Simulation summary

Task: estimate the GGA-PBEsol result for monoclinic MgIn2Ru3Co6C3 in C2/m.
Answer: N(E) within ~0.4 eV of EF 0.903 states/eV per atom, spin polarization near EF -28.88 %, highest zone-center phonon frequency of the computed cell 765.4 cm⁻¹, maximum local spin moment 0.608 Bohr magnetons and mixing enthalpy with respect to P4/mmm MgRuCo2C and P4/mmm InRuCo2C -5.838 meV per atom

Q: What does GGA-PBEsol give for orthorhombic ZnSiO3 in Ibam?
A: The calculated maximum gap around the Fermi energy is 3.452 eV and the calculated HOMO-LUMO energy gap ΔEHL is 3.452 eV.

Task: estimate the GGA-PBEsol result for a (110)-oriented tetragonal TaPt2 surface in I4/mmm (thickness t = 9.5 Å).
Answer: surface energy per unit area 2.04 J m-2

Task: estimate the GGA-PBEsol result for monoclinic Ba2C2Cl in C2/c (remark: doubtful: the average over energy may be far from the value at the Fermi level itself, and can even change the other way).
Answer: N(E) within ~0.4 eV of EF 0.355 states/eV per atom

Task: estimate the GGA-PBEsol result for a neutral rhodium vacancy in trigonal Ca6RhPt in P-31c (relative to the pure elements, supercell of 32 atoms).
Answer: defect formation enthalpy ΔHf 0.80 eV

Q: What does r²SCAN give for substitutional germanium on the gallium site in a sheet of GaAlSe3 (1/6 substitution) (remark: doubtful)?
A: The electron affinity (EA) is 4.82 eV.

Task: estimate the r²SCAN result for a (001)-oriented monoclinic WInO4 surface in P2_1/c (thickness t = 10.6 Å).
Answer: calculated lowest direct band-gap energy E_dir 1.820 eV

Task: estimate the HSE result for BaSrTa2O7 in Immm.
Answer: calculated maximum gap around the Fermi energy 3.745 eV and calculated HOMO-LUMO energy gap ΔEHL 3.745 eV

Q: What does HSE give for rhombohedral La4Ti3O12 in R-3?
A: The calculated maximum gap around the Fermi energy is 4.574 eV and the calculated HOMO-LUMO energy gap ΔEHL is 4.574 eV.
Experimentally, it has a band gap of 3.95 eV (powder, diffuse reflectance onset).

Q: What does SG4 give for a (100)-oriented tetragonal Tl2HgSiSe4 surface in I-42m (thickness t = 11.9 Å)?
A: The surface energy per unit area is 0.14 J m-2.

Q: What does r2SCAN+D3(BJ) give for ZrTiSe2S2 in P2/m?
A: The lattice parameter a is 6.248 Å, the unit cell dimension b is 3.609 Å, the c lattice constant is 11.86 Å, the density is 4.486 g/cc, the ⟨dNN⟩ is 2.501 Å and the β angle of the conventional unit cell is 90.11 °.

Q: What does r²SCAN give for orthorhombic CrAlSe3 in Cmc2_1?
A: The hole effective mass (harmonic mean over directions) is 0.723 m_0 and the maximum local spin moment is 3.055 Bohr magnetons.

Q: What does r2SCAN+SOC give for a neutral Ge-on-N antisite (site 2 of 2) in Zr8Ge2C3N3 in P-3m1 (48-atom cell, from the pure elements)?
A: The defect formation enthalpy ΔHf is 4.60 eV.

Task: estimate the r2SCAN+D3(BJ)-ATM result for Sc3GaO in Cmcm.
Answer: formation enthalpy -1.70 eV atom⁻¹

Task: estimate the HSE result for substitutional vanadium on the germanium site in orthorhombic CaGeO3 perovskite (1/8 substitution).
Answer: calculated maximum gap around the Fermi energy 2.962 eV, calculated HOMO-LUMO energy gap ΔEHL 2.962 eV, total spin magnetic moment of the cell 1 Bohr magnetons and maximum local spin moment 0.835 Bohr magnetons

Q: What does GGA-PBEsol give for Sr2IrRhO8 in C2?
A: The formation enthalpy is -1.46 eV atom⁻¹.

Task: estimate the HSE12s result for tetragonal Ti8CuNi2Pt in I4/mmm.
Answer: calculated energy band gap 0.00 eV

Task: estimate the PET-OMAD-S (machine-learned potential) result for a neutral copper-on-niobium antisite defect (14-fold site) in tetragonal Nb3Ru4Cu in I4/mmm (relative to the pure elements, supercell of 32 atoms).
Answer: defect formation enthalpy ΔHf 0.88 eV

Q: What does r2SCAN+rVV10 give for a neutral sulfur-on-selenium antisite defect in rhombohedral Sn2SSe in R3m (periodic cell with 28 atoms)?
A: The calculated maximum gap around the Fermi energy is 0.372 eV and the calculated HOMO-LUMO energy gap ΔEHL is 0.372 eV.

Task: estimate the GGA-PBEsol result for a (110) slab of PdAl2 (roughly 15 Å in thickness, outermost Al sites occupied by Si).
Answer: workfunction 4.87 eV

Q: What does HSE give for orthorhombic ScZr4In in Cmmm?
A: The calculated energy band gap is 0.00 eV.

Q: What does GGA-PBEsol give for a neutral Sb vacancy (next to 1 Al and 3 In) in In3AlAs2Sb2 in P1 (32-atom cell, from the pure elements)?
A: The defect formation enthalpy ΔHf is 2.21 eV.

Task: estimate the HSE result for a (110)-oriented cubic MoO2 surface in Fm-3m (thickness t = 8.7 Å) (remark: doubtful: two programs disagree under PBEsol).
Answer: net magnetic moment μ 0.67 μB per atom

Q: What does r²SCAN give for substitutional germanium on the gallium site in orthorhombic CaMg5Ga2 in Immm (1/6 substitution)?
A: The avg. dopant–NN distance (9 neighbors) is 2.897 Å and the change in cell volume per atom is -0.456 %.

Q: What does r²SCAN give for substitutional silver on the tantalum site in cubic Laves phase TaCr2 (1/8 substitution)?
A: The lattice parameter a is 6.881 Å, the avg. dopant–NN distance (16 neighbors) is 2.873 Å and the change in cell volume per atom is -0.530 %.

Task: estimate the HSE12s result for a (10-10)-oriented trigonal Rh2NiZn3 surface in P-3m1 (thickness t = 3.6 Å).
Answer: workfunction 4.51 eV

Q: What does vdW-DF3-opt1 give for TiCo in Cmcm?
A: The N(E) within ~0.2 eV of EF is 0.567 states/eV per atom.

Q: What does r²SCAN give for a (001)-oriented tetragonal SrCo4Ge6 surface in I-42m (thickness t = 4.3 Å)?
A: The N(E) within ~0.2 eV of EF is 0.755 states/eV per atom.

Q: What does HSE give for a neutral native arsenic interstitial in monoclinic Ga3Al2N2As3 in Cm (relative to the pure elements, supercell of 40 atoms) (remark: doubtful: it includes the strain energy of another functional's geometry)?
A: The defect formation enthalpy ΔHf is 2.21 eV.

Q: What does HSE give for a (100)-oriented orthorhombic KAgF3 surface in Pnma (thickness t = 12.3 Å)?
A: The N(E) within ~0.2 eV of EF is 0.182 states/eV per atom.

Task: estimate the PET-MAD-S 1.6 (machine-learned potential) result for tetragonal Pt2Pd3Cu in P4/mmm.
Answer: lowest ω_opt(Γ) (< 0 if imaginary) 57.33 cm⁻¹

Task: estimate the r²SCAN result for tetragonal CuAgTlAlS4 in I-4.
Answer: incompressibility 67 GPa